Calculated properties

Mg2S2Br3 (space group P-1) was studied in HSE, where its theoretical least direct gap equals 3.18 eV and its theoretical band gap with spin-orbit coupling equals 3.10 eV.

Within r²SCAN, the (111) surface of TiSi (space group Cmcm) is found to have a surface energy of 1.6 J/m2.

Within r²SCAN, La5Se7 (space group C2/m) is found to have a shear modulus of 26 GPa and a Young's modulus of 67 GPa.

BaSc4Os2SnGe(001) (space group P4/nmm) was studied in r²SCAN, where its surface energy equals 0.2 J/m2.

Within r²SCAN, Bi2In3S7(100) (space group Cmc21) (remark: on (100), O next to In, H to S) is found to have a barrier to splitting adsorbed H2O in r2SCAN of 0.98 eV, a barrier to splitting gaseous H2O in r2SCAN of 0.29 eV, an energy of H2O's fragments side by side in r2SCAN of 0.23 eV and a transition-state energy for splitting H2O in r2SCAN of 0.29 eV.

In18GeSb6S35 (space group Pm) was studied in HSEsol, where its volume equals 23 Å³/atom.

Within r²SCAN, Cs2AuSi (space group I-42m) is found to have a net magnetic moment of 0.0 μB/atom.

BaCdSiTe4 (space group I222) was studied in r2SCAN+rVV10, where its formation energy equals -0.8 eV/atom.

KGaF4 (space group Pnma) was studied in r²SCAN, where its volume equals 14 Å³/atom. As measured, KGaF4 (Pnma) has a volume of 14.56 Å³/atom (diffraction).

(H3O)Ti2O3(HF)F3·2H2O (space group P21) was studied in r2SCAN+rVV10, where its formation energy equals -2.0 eV/atom.

Within HSE, BaHgZn3Te5 (space group P213) is found to have a theoretical least direct gap of 1.45 eV.

Bi2Ge3Se6 (space group C2/m) was studied in r2SCAN+D4, where its net magnetic moment equals 0.0 μB/atom.

Within r²SCAN, Ir3Al3Ge4 (space group Im-3m) is found to have a bulk modulus of 154 GPa.

Y2RuIr3(10-11) (space group R-3m) was studied in r²SCAN, where its work function equals 3.1 eV.

Within r2SCAN+rVV10, LiCaYMg3N4(01-12) (space group P3m1) (remark: may be polar) is found to have a surface energy of 1.3 J/m2.

Within r2SCAN+rVV10, Ag2Hg4Cd2In2TeS9 (space group C2) is found to have a volume of 26 Å³/atom.

As2S3 (space group I213) was studied in HSE, where its theoretical band gap equals 3.1 eV. Experimentally, As2S3 (phase not stated) has a band gap of 2.44 eV.

Within r2SCAN+rVV10, Cs2RbLi2Te2 (space group I4/mmm) is found to have a density of 3.52 g/cm³, an energy above competing phases of 54 meV/atom, a cohesive energy of 2.56 eV/atom and a states at Fermi level of 0.18 per eV per atom.

Ba2ScWO6 (space group Fm-3m) was studied in r²SCAN, where its bulk modulus equals 165 GPa.

Within r2SCAN+rVV10, SrCa3Se2S2 (space group I4/mmm) is found to have a bulk modulus of 56 GPa.

MgNiP2S6(031) (space group P21) was studied in r2SCAN+rVV10, where its surface energy equals 0.4 J/m2.

Cr2(CN2)3 (space group R-3c) was studied in r²SCAN, where its bulk modulus equals 107 GPa.

Sn3VMo3SbO16 (space group P21/m) was studied in Slack's formula on r2SCAN's elastic constants, where its lattice thermal conductivity at 300 K by Slack's formula equals 0.8 W/(m K).

Co11Ga (space group P-3m1) was studied in r²SCAN, where its formation energy equals 0.0 eV/atom.